With r2SCAN+rVV10, we obtain for HfCoNiSi<sub>2</sub> (No. 119) a formation energy per atom of -0.75 eV/atom.
With MACE-MPA-0 (machine-learned potential), we obtain for YAgOSe (No. 129) a volume per atom of 18.9 Å³ per atom.
With r2SCAN, we obtain for Co<sub>4</sub>N (No. 221) ((111)-plane biaxial strain: +1.5%) a density of electronic states g(E) within roughly 0.2 eV on either side of the Fermi level of 0.898 states/eV per atom, a spin polarization ratio near the Fermi energy of -78.03 %, a largest atomic spin magnetic moment of 2.107 μB, a total energy per atom referenced to zero strain of 3.859 meV per atom and an average in-plane stress (tensile positive) of 4.452 GPa. As measured, Co4N (Pm-3m) has an ordered moment of 1.75 μB (film, for Co, 17 K, polarised neutron reflectivity at 0.5 T).
Calculations on MnPtBr<sub>6</sub> (No. 148) with vdW-DF-cx (remark: not the ground state) yield a largest atomic spin magnetic moment of 4.233 μB.